crystal; symmetry; case; functional; remark; result; measured
trigonal AlCoIr2; P3m1, trigonal; -; GGA-PBEsol; -; "N(E) within ~0.2 eV of EF 1.121 states/eV per atom; average vF 2.693 10⁵ m/s; spin polarisation in the vicinity of the Fermi level -7.56 %; largest single-site spin moment (m_max) 1.049 μB; direction-averaged ωp 4.907 eV; free-carrier plasma energy in the ab plane 5.234 eV"; -
hexagonal NiCsCl3; P6_3/mmc, hexagonal; -; PET-OMat-S (machine-learned potential); -; formation enthalpy -1.39 eV per atom; -
tetragonal VCoLa2O6; P4/mmm, tetragonal; -; GGA-PBEsol; doubtful; total magnetic moment per atom 0.17 μB/atom; -
CrNbCSi; R3m; -2.4% biaxial strain in the (0001) plane; r2SCAN meta-GGA; -; total magnetic moment per atom 0.50 μB/atom; -
tetragonal Cu4LiPAs2; P4/mmm, tetragonal; -; GGA-PBE; -; N(E) within ~0.2 eV of EF 0.509 states/eV per atom; -
tetragonal Bi2MnSr; I-4m2, tetragonal; -; PW91; -; largest single-site spin moment (m_max) 3.810 μB; Bi2MnSr (I4/mmm): ordered moment = 3.75 μB (single crystal, for Mn, 10 K, single-crystal neutron diffraction)
rhombohedral AlGaO3; R32, rhombohedral; at 7.5 GPa; PET-OMAD-S (machine-learned potential); -; lowest q = 0 optical phonon frequency ν_opt (minus sign if imaginary) 200.8 1/cm; -
Ba2LaNbO6; C2/m; -; PW91; doubtful; directional harmonic mean hole mass ⟨1/mh*⟩⁻¹ 1.756 m₀; -
InGaN2; P3m1; -; GGA-PBEsol; -; bulk modulus B0 155 GPa; -
orthorhombic WIrO5; Amm2, orthorhombic; -; r2SCAN meta-GGA; -; formation enthalpy -1.50 eV per atom; -
WSSe; -; sheet, +0.8% biaxial strain in its plane; LAK; -; electron effective mass 0.31 m₀; -
orthorhombic MoWTa; Amm2, orthorhombic; -; GGA-PBEsol; -; N(E) within ~0.2 eV of EF 0.461 states/eV per atom; -
NaCl-type SnS; -; -; r2SCAN meta-GGA; -; bulk modulus B0 59 GPa; SnS (alpha): bulk modulus = 36.6 GPa
tetragonal VFe2Rb5O6; I-42d, tetragonal; -; PBE+U; -; atomic volume 21.1 Å³/atom; -
tetragonal ordered PbHf0.5Ti0.5O3; P4mm, tetragonal; +1.6% biaxial strain in the (110) plane; TPSS; -; directional harmonic mean hole mass ⟨1/mh*⟩⁻¹ 0.507 m₀; -
cubic AgMn; Pm-3m, cubic; -; DFT-LDA; not the ground state; atomic volume 14.9 Å³/atom; -
trigonal Co8AlMo2Ti; P3m1, trigonal; -; SevenNet-l3i5 (machine-learned potential); -; lowest q = 0 optical phonon frequency ν_opt (minus sign if imaginary) 26.33 1/cm; -
rock-salt LaN; -; +2.4% uniaxial strain along [001]; GGA-PBEsol; -; "density 6.947 g/cm³; mean nearest-neighbour distance 2.608 Å; shortest center-to-vertex distance in the N coordination polyhedron 2.608 Å; maximum first-shell N–neighbour separation r_max 2.687 Å; mean strain normal to the load axis -0.612 %"; unstrained LaN (cubic, Fm-3m): density = 6.85 g/cm³ (theoretical (fully dense) density)
tetragonal ordered Ba0.5Sr0.5Mo0.5W0.5O4; I-4, tetragonal; on the lattice of BaCaMoWO8; r2SCAN meta-GGA; doubtful; directional harmonic mean hole mass ⟨1/mh*⟩⁻¹ 2.598 m₀; -
monoclinic ordered Na0.5Li0.5GeTaO5; C2, monoclinic; -; GGA-PBEsol; -; calculated lowest direct bandgap 3.388 eV; -
Cs2LiCoF6; R-3m; -1% biaxial strain in the (0001) plane; GGA-PBEsol; -; total magnetic moment per atom 0.40 μB/atom; -
orthorhombic Zr3Sn3N8; Imm2, orthorhombic; -; MACE-MPA-0 (machine-learned potential); -; lowest q = 0 optical phonon frequency ν_opt (minus sign if imaginary) 29.27 1/cm; -
tetragonal Co2CaB2O6; I4cm, tetragonal; -; PBE+U; -; formation enthalpy -2.37 eV per atom; -
SiSe2; I-42d; on the lattice of SiS2; HSE06+D3(BJ); -; calculated lowest direct bandgap 2.656 eV; -
orthorhombic SbTaO4; Cmmm, orthorhombic; -; GGA-PBE; doubtful: it includes the strain energy of another functional's geometry; formation enthalpy -2.00 eV per atom; -
cubic CuPt7; Fm-3m, cubic; -; GGA-PBE; -; atomic volume 15.2 Å³/atom; volume = 14.77 Å³/atom (diffraction)
ZrNbN2; Imma; +1% uniaxial strain along [100], other dimensions held; PET-OMat-S (machine-learned potential); -; "ΔE vs. the undeformed cell 1.404 meV per atom; uniaxial stress σ (positive in tension) 3.873 GPa"; -
hexagonal TiO2; P6_222, hexagonal; -4.5% biaxial strain in the (11-20) plane, other dimensions held; HSE06 hybrid DFT; -; calculated lowest direct bandgap 5.664 eV; unstrained TiO2 (anatase, I41/amd): smallest direct gap = 3.98 eV (experiment quoted from earlier work)
Ag4CuNiSn2; Pm; -2.4% biaxial strain in the (001) plane; MACE-MPA-0 (machine-learned potential); -; atomic volume 17.4 Å³/atom; -
orthorhombic GaBAsSb; Pmm2, orthorhombic; -; DFT-LDA; -; N(E) within ~0.2 eV of EF 0.045 states/eV per atom; -
In3GaP4; R3m; +2% uniaxial strain along [0001], other dimensions held; GGA-PBE; -; calculated lowest direct bandgap 0.257 eV; In0.75Ga0.25P (P63mc): band gap = 1.6 eV (nanostructure, 10 K, photoluminescence assigned to band-to-band emission)
rhombohedral CuNi2Co2; R3m, rhombohedral; -0.75% biaxial strain in the (0001) plane; EAM (force field); -; "ΔE vs. the undeformed cell 1.442 meV per atom; mean biaxial stress (tension positive) -2.815 GPa"; -